DFT results

HSE predicts that Au2Ag2SnBi(100) in I4mm, no. 107 (6.2 Å thick layer) (remark: doubtful) has a work function Φ of 4.2 eV. HISS gives Sc2O2ClBr in Pmm2 a calculated energy band gap of 5.6 eV. r²SCAN gives a bismuth atom occupying a silicon lattice site (Bi_Si) (6-fold site) in ScIr6Si4 in P-6m2, no. 187 (1 in every 12 substituted) a substitutional energy of 4.0 eV. r²SCAN gives Cl substituting for S in AgCd2TlS4 in I-42m (1 in 16) a unit-cell parameter a of 5.928 Å, a length of lattice vector c of 11.83 Å, an average distance from the impurity site to the 4 nearest atoms of 2.813 Å and a relative change in mean atomic volume of 1.698 %. r²SCAN gives Sr3Zn2Sn2 in C2/m, no. 12 a DOS near EF (about ±0.4 eV) of 0.435 states/eV per atom. r²SCAN gives a two-dimensional crystal of Pt4S2Se3Te3 in Cm, no. 8 (2L) a DOS near EF (about ±0.2 eV) of 0.234 states/eV per atom. GGA-PBEsol gives EuRhAl4Si2 in P4/mmm, no. 123 a unit-cell parameter a of 4.144 Å, a length of lattice vector c of 8.186 Å, a density ρ of 4.948 g/cc, a mean nearest-neighbor separation of 2.532 Å and an avg. distance from Si to its 5 NNs of 2.532 Å. When it is measured, a = 4.176, c = 8.289 Å (295 K, diffraction). HSE predicts that a neutral In-on-As antisite (site 2 of 2) in InGaPAs in P2 (24-atom cell) has a calculated energy gap between occupied and unoccupied states of 0.000 eV. evGW0@PBEsol predicts that a neutral vacant oxygen site (Va_O) (site 3 of 3) in AgInSe2O8 in C2/m, no. 12 (36-atom simulation cell) has a calculated maximum bandgap in the neighbourhood of the Fermi energy of 4.017 eV and a calculated energy gap between occupied and unoccupied states of 4.017 eV. AM05 gives neutral cadmium on the tellurium site (Cd_Te) (site 3 of 5) in Cd2Zn3Te5 in R3m, no. 160 (40-atom simulation cell) a calculated maximum bandgap in the neighbourhood of the Fermi energy of 0.664 eV. Experimentally, Cd0.4Zn0.6Te (alloy, zincblende, F-43m) has an optical gap of 1.7 eV (film, direct, thermally evaporated, annealed at 400 C in Ar, UV-VIS-NIR spectroscopy). DFT-LDA gives a mercury atom occupying a gallium lattice site (Hg_Ga) (next to 3 P and 1 Sb) in Ga2Al2P3Sb in Pm, no. 6 (1 in every 8 substituted) (remark: doubtful: it includes the strain energy of another functional's geometry) a substitutional energy of 1.3 eV. r²SCAN gives a neutral vacant cadmium site (Va_Cd) (site 1 of 4) in Cd4Zn3S6Se in R3m, no. 160 (supercell size: 42 atoms, reference: pure elements) a formation energy E_f of 4.3 eV. GGA-PBEsol predicts that In5Sn in R32, no. 155 has an E_f of 0.0 eV/atom. HSE gives the (100) surface of GaAl4AsSb4 in Imm2 (4.3 Å film) a calculated energy band gap of 2.1 eV. r²SCAN predicts that a neutral vacant titanium site (Va_Ti) in Sr4TaTi3O12 in Im-3m, no. 229 (40-atom simulation cell) has a mean outward relaxation of the nearest neighbours around the defect of 0.102 Å and a maximum host-atom displacement of 0.168 Å. HSE predicts that Au3Ag2In in P2/m has a calculated energy band gap of 0.0 eV. GAM predicts that a scandium atom occupying a calcium lattice site (Sc_Ca) in scheelite CaWO4 (1 in every 8 substituted) (remark: doubtful: it includes the strain energy of another functional's geometry) has a substitutional energy of 2.1 eV. HSE predicts that Mn2VS4(001) in C2/m, no. 12 (10.4 Å thick layer) has a work function Φ of 5.5 eV. GGA-PBEsol predicts that Pt2AgGa2(100) in P4/mbm, no. 127 (3.7 Å thick layer) has a specific surface energy of 1.6 J/m². r2SCAN+D3(BJ) gives rhombohedral As a V/N of 22 Å3/atom. Experimentally, As (R-3m) has a volume of 21.53 Å³/atom (diffraction). r2SCAN+D4 predicts that a neutral vacant gallium site (Va_Ga) (site 3 of 5) in Ga5Al3P5As3 in P1, no. 1 (supercell size: 32 atoms, reference: pure elements) has a formation energy E_f of 2.8 eV. GGA-PBEsol gives Al substituting for Si (site 4 of 5) in SnSi7Ge8 in Pmm2 (1 in 14) a calculated energy gap between occupied and unoccupied states of 0.000 eV. r2SCAN+D3(BJ)-ATM gives a germanium atom occupying an arsenic lattice site (Ge_As) (site 1 of 2) in Al3PAs2 in P6_3mc, no. 186 (1 in every 16 substituted) (remark: doubtful: the moment doesn't fit the electron count, so bands are partly filled on this k-mesh) a total magnetic moment per cell of 0.556 μB and a highest spin magnetic moment among all atomic sites of 0.126 μB. AM05+U gives a selenium atom occupying a germanium lattice site (Se_Ge) in scheelite ZrGeO4 (1 in every 4 substituted) a calculated maximum bandgap in the neighbourhood of the Fermi energy of 2.839 eV and a calculated energy gap between occupied and unoccupied states of 2.839 eV.